Computed values

GaGe3 (space group I-42d), face: (0 0 1) | r2SCAN+rVV10 (remark: with most of the surface rearranged) | share of the equilibrium shape on {001}: 4 %
tetragonal YSn2O3Cl (space group P4/nmm, no. 129) | r2SCAN+rVV10 | net moment: 0.00 μB per atom
monoclinic Cu3TiO4 (100) surface (space group P2/m, no. 10) | r2SCAN+U (remark: may be polar) | surface energy: 0.82 J/m²
orthorhombic CsSc3O5 (space group Pnma, no. 62) | r2SCAN | volume: 14.4 Å³ per atom
Co10Sb3 (space group P63/mmc) | r2SCAN | bulk modulus: 97 GPa
orthorhombic Sr2ThO4 (111) surface (space group Pbam, no. 55) | r2SCAN (remark: on (111), with the saddle 0.13 eV below the gas) | barrier to splitting gaseous H2 in r2SCAN: 0 eV
tetragonal BaNd2CuO5 (101) surface (space group P4/mbm, no. 127) | r2SCAN | adsorption energy of H2O on a metal or metalloid ion: -1.63 eV | adsorption energy of CO on a metal or metalloid ion: -0.43 eV | adsorption energy of CO on a metal or metalloid ion less that of H2O: 1.20 eV
rhombohedral Li2ZrTeO6 (01-15) surface (space group R3, no. 146) | r2SCAN (remark: may be polar) | surface energy: 1.56 J/m²
monoclinic Lu4Al2C5 (space group P2/m, no. 10) | r2SCAN | energy of formation: -0.51 eV per atom
orthorhombic SrCaBN2Cl (space group Pnma, no. 62) | an estimate of Ce³⁺'s light (r2SCAN+U ΔSCF and a learned potential's force constants, scaled to measurement) | estimated energy of Ce³⁺'s 5d-4f emission: 2.56 eV
orthorhombic In2AlN3 (100) surface (space group Cmc2_1, no. 36) | r2SCAN | surface energy: 1.70 J/m²
monoclinic WO2 (tungsten(IV) oxide) (space group P2_1/c, no. 14) | r2SCAN+U | net moment: 0.00 μB per atom
TbNi4B (space group P6/mmm) | r2SCAN (remark: 4f moments left out) | net moment: 0.00 μB per atom [measured: saturation moment per atom = 0.9833 μB (polycrystal, magnetization)]
trigonal NaNb9C6S6 (space group P31m, no. 157) | r2SCAN | volume: 15.9 Å³ per atom
orthorhombic Ni2MoO6 (space group Pbcn, no. 60) | r2SCAN+U | shear modulus: 51 GPa | Young's modulus: 136 GPa
Al4HfS8 (space group P2/m) | DD-r2SCANH with spin-orbit coupling | computed band gap: 1.86 eV
orthorhombic LaLuTiO5 (space group Pnma, no. 62) | HSE06 | computed band gap: 5.18 eV
Na2Zr7N10 (space group C2/m), interstitial He | r2SCAN | change of the cell's net moment with one He atom added: 0.00 μB
pyrite-type rhodium diselenide (space group Pa-3, no. 205) | r2SCAN | volume: 18.4 Å³ per atom [measured: volume = 17.84 Å³/atom (diffraction)]
cubic Sr7LaCu4V4O24 (space group P-43m, no. 215) | r2SCAN | net moment: 0.00 μB per atom
orthorhombic K2C2O4 (potassium ethanedioate) (space group Pbam, no. 55) | HSE06 | computed band gap: 4.38 eV
hexagonal YNb3O6 (space group P6_322, no. 182), V_Nb^0 defect, Nb-rich conditions | r2SCAN | defect formation energy: 3.73 eV
orthorhombic V2O4(SeO3) (space group P2_12_12_1, no. 19), (010) facet | r2SCAN | surface energy: 0.20 J/m²
hexagonal Pt3Hg2Ga (space group P6/mmm, no. 191) | r2SCAN | computed band gap: 0.00 eV
tetragonal TlCu2Te2 (space group I4/mmm, no. 139) | PBEsol | energy of formation: -0.12 eV per atom [measured: formation enthalpy = -94.3 kJ/mol (298 K, EMF)]
rhombohedral Ga7Al9SiAs15 (10-11) surface (space group R3m, no. 160) | r2SCAN (remark: on the Ga2Al2SiAs3 side of (10−11), N next to Al, H to Si) | barrier to splitting adsorbed NH3 in r2SCAN: 0.95 eV | transition-state energy for splitting NH3 in r2SCAN: -0.61 eV | energy of NH3's fragments side by side in r2SCAN: -1.25 eV
InVO4 (space group Cmcm) | HSE06 | computed least direct gap: 4.71 eV | computed band gap with spin-orbit coupling: 4.71 eV
rhombohedral Lu3HfN4 (space group R-3m, no. 166) | r2SCAN | volume: 12.7 Å³ per atom
triclinic GdAg24Al7F48 (space group P-1, no. 2) | r2SCAN | bulk modulus: 66 GPa
orthorhombic ordered In0.8Ga0.2Te (space group Cmcm, no. 63) | r2SCAN+rVV10 | volume: 34.9 Å³ per atom
monoclinic Y5Ir2O12 (space group C2/m, no. 12) | r2SCAN | energy of formation: -2.87 eV per atom
YScN2 (space group R-3m) | HSE06 | computed least direct gap: 1.70 eV | computed band gap with spin-orbit coupling: 0.93 eV | density: 5.21 g/cm³ | energy above competing phases: 58 meV/atom